Calculated properties

At the r2SCAN+rVV10 level, NiC2N2SeS in Cm (uniaxially strained by -1.5% along [010]) shows a lowest zone-centre optic mode frequency (negative when imaginary) of 116.1 cm⁻¹.
At the HSE06 level, Sr2CuCoSi2 in P-4m2 (remark: doubtful: it includes the strain energy of another functional's geometry) shows a heat of formation of -0.31 eV/atom.
In experiments on CoPt (P4/mmm), the ordered moment is 1.7 μB (for Co, on a powder). At the LDA (VWN) level, L10 CoPt in P4/mmm shows a near-Fermi-level density of states (DOS, window half-width ≈ 0.4 eV) of 1.257 states/eV per atom, a spin polarisation near the Fermi level of -52.69 % and a maximum local spin moment of 1.845 μ_B.
At the r2SCAN+rVV10 level, InB3Sb4 in Cm shows a near-Fermi-level density of states (DOS, window half-width ≈ 0.2 eV) of 0.083 states/eV per atom.
According to BEEF-vdW, SrOs2O6 in P-31m (remark: doubtful: differences from other cells or methods may come from unequal k-meshes, smearings or other settings; without LO-TO splitting) has an ω_max(Γ) of 635 cm⁻¹.
At the r2SCAN level, L12 PdCu3 in Pm-3m (at 3 GPa) shows a near-Fermi-level density of states (DOS, window half-width ≈ 0.2 eV) of 0.360 states/eV per atom and an average vF of 7.371 10⁵ m/s.
According to LDA, TaSnS2Se2 in P3m1 has a calculated band-gap energy of 0.00 eV.
At the HSE06 level, BaBi2Al2O7 in R32 ((0001) biaxial strain, ε∥ = +1.5%, ε⊥ = 0) shows a calculated band-gap energy of 4.71 eV.
At the PBEsol+DMFT level, FeC2N2SeS in Cm (remark: not the ground state) shows a largest long-lived d-shell local moment in the paramagnetic state of 3.766 μ_B and a largest unscreened (instantaneous) d-shell local moment of 3.809 μ_B.
At the LDA level, IrRu in Pmma shows an average volume per atom of 13.4 Å^3/atom.
According to r2SCAN, ordered Sc0.5In0.5N in P4/nmm has a density of 6.448 g/cm³, a mean nearest-neighbour distance of 2.249 Å, an a of 3.246 Å, a c-axis lattice parameter of 9.182 Å and an average distance from the In site to its 6 nearest neighbors of 2.311 Å.
At the AM05 level, Cs3RbPb4I12 in Pm shows a me* of 0.51 m_e.